Calculated properties

Task: estimate the vdW-DF2 result for TiAgGa2 (space group #187) (remark: doubtful: it includes the strain energy of another functional's geometry).
Answer: heat of formation 0.09 eV per atom

Q: What does PBE give for TiSiC2 (space group R3m) (remark: doubtful: it includes the strain energy of another functional's geometry)?
A: The heat of formation is 0.23 eV per atom.

Q: What does PET-MAD-S 1.6 (machine-learned potential) give for Tl2InGaSe4 (space group I-42m)?
A: The heat of formation is -0.69 eV per atom.

Task: estimate the PET-OMat-S (machine-learned potential) result for CuPt-ordered InGaP2 (space group #160).
Answer: heat of formation -0.29 eV per atom

Task: estimate the PET-OMat-S (machine-learned potential) result for elpasolite Cs2NaSbCl6.
Answer: heat of formation -1.74 eV per atom

Q: What does PBEsol give for TaSiC2 (space group #160)?
A: The heat of formation is 0.09 eV per atom.

Q: What does LDA give for A15 Ta3Si (space group #223) (remark: doubtful: it includes the strain energy of another functional's geometry)?
A: The heat of formation is -0.30 eV per atom.
Experiment gives Ta3Si (P42/n) a formation enthalpy of -154 kJ/mol (298 K).

Q: What does PBEsol give for L21 HfCu2Al?
A: The heat of formation is -0.35 eV per atom.

Task: estimate the revPBE result for MgCdSe2 (space group #166).
Answer: heat of formation -0.87 eV per atom

Task: estimate the TPSS result for VNbCN (space group #25) (remark: doubtful: it includes the strain energy of another functional's geometry).
Answer: heat of formation -0.70 eV per atom

Task: estimate the LDA result for ZrTaC2 (space group P4/mmm).
Answer: heat of formation -0.82 eV per atom

Task: estimate the r2SCAN+D3(BJ) result for NaHgF2 (space group R-3m) (remark: doubtful: it includes the strain energy of another functional's geometry).
Answer: heat of formation -1.94 eV per atom

Task: estimate the r2SCAN result for TaW2 (space group #139).
Answer: heat of formation -0.12 eV per atom

Q: What does r2SCAN give for AgCuRu (space group #156)?
A: The heat of formation is 0.35 eV per atom.

Task: estimate the r2SCAN result for tetragonal strontium molybdate.
Answer: heat of formation -2.81 eV per atom
In experiments on SrMoO4 (I41/a), the formation enthalpy is -1548 kJ/mol (powder, 298.15 K, solution calorimetry).

Q: What does PET-OMat-S (machine-learned potential) give for CaSnN2 (space group #166)?
A: The heat of formation is 0.04 eV per atom.